Q: What does r2SCAN give for orthorhombic ruthenium diboride?
A: The mean atomic volume is 9.0 Å³ per atom.
In the lab, RuB2 (Pmmn) shows a volume of 8.97 Å³/atom (diffraction).

Task: estimate the MACE-MPA-0 (machine-learned potential) result for trigonal Ga2AlPAs2 in P3m1, trigonal.
Answer: mean atomic volume 22.6 Å³ per atom

Task: estimate the r2SCAN result for rhombohedral LaSbSc2O6 in R32, rhombohedral (16 GPa).
Answer: mean atomic volume 12.0 Å³ per atom

Task: estimate the PBEsol result for hexagonal lanthanum oxide in P-3m1, trigonal (under biaxial strain of -1% in the (0001) plane) (remark: doubtful).
Answer: electron band mass 1.32 m0

Q: What does revPBE give for ZrGeO4 in Pmn21 (+1.5% biaxial strain in the (100) plane)?
A: The calculated VBM–CBM gap is 1.92 eV.

Task: estimate the r2SCAN result for monoclinic potassium sodium manganese oxide K2Na4Mn3O6 in C2/c, monoclinic.
Answer: magnetic moment per atom 0.00 μB per atom

Task: estimate the optB86b-vdW result for fcc nickel.
Answer: elastic stiffness coefficient c12 171.0 GPa, elastic stiffness coefficient c44 135.4 GPa and maximum site-projected spin moment 0.598 Bohr magnetons
As measured, Ni (Fm-3m) has a C12 of 150.8 GPa (fcc, 0 K), a C44 of 124.2 GPa (single crystal, 300 K) and an ordered moment of 0.6 μB (for Ni, reduced to saturation at 0 K).

Q: What does LDA give for rock-salt indium nitride (remark: without LO-TO splitting)?
A: The highest optical phonon frequency at Γ is 286 cm-1.
As measured, InN (F-43m) has a highest zone-centre phonon of 457 cm⁻¹ (film, Raman scattering).